Simulation summary

diamond (carbon), under an applied pressure of 8 GPa / LCBOP (force field) / volume: 5.6 Å³ per atom; vs measured: C (Fd-3m) at ambient pressure: volume 5.67 Å³/atom (303 K, diffraction)
B3 zinc monoxide / PBE+D3(BJ) / volume: 12.1 Å³ per atom; vs measured: ZnO (P63mc): volume 11.90 Å³/atom (298 K, diffraction)
mercury difluoride (HgF$_{2}$) (space group Fm$\bar{3}$m, No. 225) / optB88-vdW / volume: 14.9 Å³ per atom; vs measured: volume 14.17 Å³/atom (diffraction)
rock-salt TaC (space group Fm-3m) / r²SCAN / volume: 11.1 Å³ per atom; vs measured: volume 11.04 Å³/atom (diffraction)
indium mononitride (InN), under an applied pressure of 10 GPa / GFN1-xTB (tight binding) / volume: 15.7 Å³ per atom; vs measured: InN (P63mc) at ambient pressure: volume 15.39 Å³/atom (diffraction)
2H-stannic sulfide (space group P$\bar{3}$m1, No. 164) / MACE-MPA-0+D3(BJ) (machine-learned potential) / volume: 22.2 Å³ per atom
HfVCSi (space group P4/mmm, No. 123) / PET-OMat-S (machine-learned potential) / volume: 14.4 Å³ per atom
WVC2 (space group P-6m2) / r²SCAN / volume: 9.9 Å³ per atom
NaCl-type calcium monoselenide, under an applied pressure of 1 GPa / PBEsol+D3 / volume: 24.5 Å³ per atom
TaN (space group P-62m) / MACE-MPA-0 (machine-learned potential) / volume: 11.2 Å³ per atom; vs measured: volume 11.34 Å³/atom (diffraction)
Ti$_{2}$AlC MAX phase, +3% biaxial strain parallel to (0001) / PBE / volume: 14.7 Å³ per atom
fluorite CdF2 (space group Fm-3m), -2% uniaxial strain along [001] / PET-MAD-S 1.6 (machine-learned potential) / volume: 12.9 Å³ per atom; vs measured: unstrained CdF2 (Fm-3m): volume 13.03 Å³/atom (diffraction)